DFT results

Compound & Symmetry & System & experimental value & Theory & Remark & Result \\
\hline
Zn$_{2}$Al$_{3}$ & - & (010) surface slab, parent-cubic {110} orientation, with a thickness of about 14 Å & - & DFT-PBE & doubtful & density of states within about 0.2 eV of the Fermi level 0.347 states/eV per atom \\
monoclinic Mg$_{3}$ZnO$_{4}$ & C2/m & (010) surface plane, film thickness 4.5 Å & - & RPBE & - & ionization potential 4.07 eV \\
Fe3Ge2 & P-6m2 & (11-20) surface, 3.9 Å film & - & DFT-r2SCAN & - & net magnetic moment 1.50 μB per atom \\
Mg2PbO4 & Fd-3m & - & - & SevenNet-l3i5 (machine-learned potential) & - & formation energy -1.89 eV per atom \\
orthorhombic Ti$_{2}$CSi & Pmc2$_{1}$ & - & - & DFT-r2SCAN & - & formation energy -0.55 eV per atom \\
In2Ga4AsSb5 & Pm & - & - & DFT (LDA) & - & density of states within about 0.4 eV of the Fermi level 0.081 states/eV per atom \\
orthorhombic CdHg$_{2}$Te$_{3}$ & Imm2 & (010) surface plane, film thickness 20.7 Å & - & DFT-PBEsol & - & electron affinity 4.63 eV \\
monoclinic CoNiSi$_{4}$ & C2/m & (100) surface plane, film thickness 12.3 Å & - & DFT-PBE & doubtful: it includes the strain energy of another functional's geometry & surface energy 1.31 J/m² \\
rhombohedral PbFe$_{2}$ZrO$_{6}$ & R3 & Ba-on-Pb substitution, 1 out of 4 & - & DFT-PBE & - & net spin moment of the cell 0.000 μB; largest spin moment on one atom 3.743 μB \\
orthorhombic GaAlP$_{2}$ & Pmc2$_{1}$ & In-on-Al substitution, 1 out of 8 & - & DFT-PBE & - & lattice constant a 3.902 Å; lattice constant b 6.758 Å; lattice constant c 6.422 Å; mean distance from the doped site to its 4 nearest neighbours 2.536 Å; change in volume per atom 1.476 % \\
Mg3Zn2O5 & C2/m & - & - & SevenNet-0 (machine-learned potential) & - & volume 9.8 Å³ per atom \\
tetragonal Sr$_{2}$HfTiO$_{6}$ & I4/m & - & - & DFT-PBEsol & doubtful: it includes the strain energy of another functional's geometry & formation energy -3.31 eV per atom \\
rhombohedral Pb$_{2}$SSe & R-3m & - & PbS0.5Se0.5 (alloy, Fm-3m): band gap = 0.33 eV (300 K) & r2SCAN+rVV10 & - & calculated widest gap near the Fermi level 0.682 eV; calculated gap between filled and empty levels 0.682 eV \\
orthorhombic Sn$_{3}$Si$_{5}$Ge$_{8}$ & Pmm2 & Sb-on-Si substitution (site 3 of 4), 1 out of 10 & - & DFT-PBE & - & lattice constant a 4.178 Å; lattice constant b 8.308 Å; lattice constant c 11.71 Å; mean distance from the doped site to its 4 nearest neighbours 2.699 Å; change in volume per atom 2.587 % \\
Bi2S3 & R-3m & sheet, 1 layer & - & PBE+D3 & - & ionization potential 6.67 eV \\
hexagonal LiCNS & P6$_{3}$mc & O-on-N substitution, 12.5% O-doped & - & DFT-PBEsol & - & net spin moment of the cell 1 μB; largest spin moment on one atom 0.161 μB \\
monoclinic VSnS$_{3}$Se & P2$_{1}$/m & ultrathin sheet, 1-layer & - & revPBE & - & calculated band gap 0.00 eV \\
hexagonal magnesium tin nitride & P-6m2 & neutral Sn vacancy, 32-site supercell & - & DFT (LDA) & doubtful & density of states within about 0.4 eV of the Fermi level 0.551 states/eV per atom \\
CdO & Fm-3m & (001) surface, 7.1 Å film & - & RPBE & doubtful & work function 4.74 eV \\
trigonal Hf$_{2}$SeS$_{3}$ & P-3m1 & - & - & r2SCAN+D3(BJ) & - & volume 23.1 Å³ per atom \\
orthorhombic HfZr$_{2}$N$_{3}$ & Immm & (001) surface plane, film thickness 4.8 Å & - & DFT-PBEsol & - & density of states within about 0.2 eV of the Fermi level 0.621 states/eV per atom \\
Mo3Ir & P42/mmc & under -1.2% of biaxial strain in the (001) plane & - & DFT-PBEsol & - & lattice constant a 4.881 Å; lattice constant c 4.981 Å \\
HfSiC2 & Cm & - & - & DFT-PBEsol & - & volume 12.7 Å³ per atom \\
monoclinic Ru$_{2}$CuAl$_{6}$ & C2/m & (100) surface plane, film thickness 4.2 Å & - & DFT-PBEsol & - & surface energy 1.68 J/m² \\